Calculated properties

## Sr2Nb2O7 in C2/m
GW (G₀W₀@HSE06) results
calculated band gap E_g: 6.7 eV
measured: Sr2Nb2O7 (layered perovskite, Cmc21): band gap = 3.9 eV

## ordered InP0.6As0.4 in C2
r²SCAN+D3(BJ) results
calculated band gap E_g: 0.6 eV
measured: InP0.6As0.4 (alloy, F-43m): band gap = 0.93 eV (film, 4 K, photoluminescence)

## WMo5N3 in P3m1
r2SCAN results
calculated band gap E_g: 0.0 eV

## Nb6AlSb in Pm-3, on the lattice of Nb6AlGa
HSE06 results
calculated band gap E_g: 0.0 eV

## C1 I4 in I-42m
LDA results
calculated band gap E_g: 0.8 eV

## Te3 Ti1 in P2_1/m
HSE06+D3(BJ) results
calculated band gap E_g: 0.0 eV

## Ag1 In5 La1 in P4/mmm, (001) biaxial strain, ε = -2.25%
rev-vdW-DF2 results
calculated band gap E_g: 0.0 eV

## Hg1 O6 Ta2 in P4_2/mnm
HSE06 results
calculated band gap E_g: 3.9 eV

## V2Ta3Nb2C7 in R3m, +2.4% uniaxial strain along [0001]
MVS results
calculated band gap E_g: 0.0 eV

## Ni3 Pd3 Pt2 in R3m, at p = 16 GPa
PBEsol results
calculated band gap E_g: 0.0 eV

## La1 Mn1 O6 Sb1 in P312, (0001) biaxial strain, ε = +2%
r²SCAN+rVV10 results
calculated band gap E_g: 2.6 eV

## Fe2 Se4 Sr1 in I4/m, (001) biaxial strain, ε = +1.6%
PBEsol+DMFT results
calculated band gap E_g: 0.0 eV

## wurtzite CdO in P63mc, -2% uniaxial strain along [11-20]
HSE06 results
calculated band gap E_g: 1.1 eV
measured: unstrained CdO (rock-salt, Fm-3m): band gap = 0.8 eV (298 K, indirect)

## O3 Sr1 Zr1 in Cmcm, sheared by +5.4% between the [100] and [001] axes
HSE06 results
calculated band gap E_g: 5.0 eV

## Ga1 La1 O6 W1 in P312
DD-RSH-CAM results
calculated band gap E_g: 5.3 eV

## As2 Cd1 Mg2 O8 in P-1
HSE06 results
calculated band gap E_g: 4.5 eV

## chalcopyrite-type CuPN2
DD-PBE0 results
calculated band gap E_g: 3.2 eV

## Ga2 Te5 in Cmc2_1, +0.8% axial strain in the [100] direction
GW (G₀W₀@r²SCAN) results
calculated band gap E_g: 1.3 eV
measured: Ga2 Te5 (I4/m): smallest direct gap = 1.36 eV (film, optical absorption corrected for scattering)

## wolframite-type GaTaO4 in P2/c, under biaxial strain of +2% in the (010) plane, other dimensions fixed
DD-RSH-CAM results
calculated band gap E_g: 6.2 eV
measured: unstrained GaTaO4 (P2/c): band gap = 4.61 eV (powder, diffuse reflectance)

## C5H8BrIN2OSe in P-1
HSE06+D3(BJ) results
calculated band gap E_g: 3.4 eV

## Ag1 Au3 In3 Pd2 in P-62m, at p = 5 GPa
r2SCAN results
calculated band gap E_g: 0.0 eV

## 3R-TaSe2 in R3m, at p = 2 GPa
HISS results
calculated band gap E_g: 0.0 eV
measured: TaSe2 (R3m) at ambient pressure: band gap = 0 eV (a metal, no gap)

## I6 K2 Te1 in I4/m
DD-RSH-CAM results
calculated band gap E_g: 2.7 eV
measured: I6 K2 Te1 (P21/c): optical gap = 1.38 eV (optical)

## Br2 Li1 O4 Sb3 in Amm2, in the LiSb3O4Cl2 lattice
B1WC results
calculated band gap E_g: 2.5 eV

## Fe4 Ga1 V3 in Pmmm
PBEsol results
calculated band gap E_g: 0.0 eV

## ordered Sr1.5Ca1.5Sn5 in C2
r²SCAN+SOC results
calculated band gap E_g: 0.0 eV

## Na2 O4 Rb1 V1 in I-42m, in the KNa2VO4 lattice
DD-r²SCANH results
calculated band gap E_g: 7.6 eV

## Hf3Fe in Pm-3n
PBEsol results
remark: not the ground state
calculated band gap E_g: 0.0 eV

## Au2 In2 Mg2 Sr1 in R-3m
HSE06 results
calculated band gap E_g: 0.0 eV

## Br3 H1 Si1 in P6_3
HSE06+D3 results
calculated band gap E_g: 6.1 eV

## AlB2-type ZrB2 in P6/mmm, -3% uniaxial strain along [1-100]
HSEsol results
calculated band gap E_g: 0.0 eV

## Au1 O2 Sr1 in Cmmm
HSE06 results
remark: doubtful
calculated band gap E_g: 0.5 eV